Compound; Space group; Case; Functional; Remark; Result; experimental value
NiCN2; P63/mmc; -; r2SCAN; -; mean atomic volume 10 Å3/atom; volume 9.98 Å³/atom (293 K, diffraction)
Cs2AgF6; I4/mmm; -; r²SCAN+rVV10; -; mean atomic volume 20 Å3/atom; -
RbMnCl3; Pm-3m; transition: Néel; r²SCAN linear response; -; "paramagnetic Curie temperature θp from linear-response theory -227 K; magnon band width W_mag (linear-response method) 22 meV; spin-wave speed c from linear-response exchange parameters 9.5 km s⁻¹"; Curie-Weiss temperature -263 K (cubic, high-pressure phase)
H4P3O3Cl7; P1; -; r²SCAN+rVV10; -; E_f -1.0 eV atom⁻¹; -
Rb2PbF6; Cmcm; -; r²SCAN+rVV10; -; E_f -2.7 eV atom⁻¹; -
Fe4Mo3O13; P1; -; r²SCAN+U; -; calculated band gap Eg 2.2 eV; -
CuMnF5; C2/c; -; r²SCAN+U+rVV10; -; magnetization M 0.0 μ_B/atom; -
ordered Zr0.5Ti0.5As; P63mc; -; the RPA on formation and cohesion (on PBEsol's orbitals); from hcp Zr, hcp Ti and grey As; random-phase-approximation (RPA) formation energy -1.12 eV atom⁻¹; -
Eu4I5Br3; Pm; -; r²SCAN+rVV10; -; bulk modulus K 33 GPa; -
orthorhombic LaYO3; Pnma; -; r²SCAN+rVV10; -; mean atomic volume 15 Å3/atom; -
TaNiSi2; Cmcm; -; PBE; -; mean atomic volume 14 Å3/atom; -
La2RhIr3Si4; Ibam; -; r2SCAN; -; "density 10.07 g cm⁻³; ΔE vs. competing phases 1 meV atom⁻¹; cohesive energy of the solid 6.46 eV atom⁻¹; electronic DOS g(EF) 0.36 per eV per atom"; -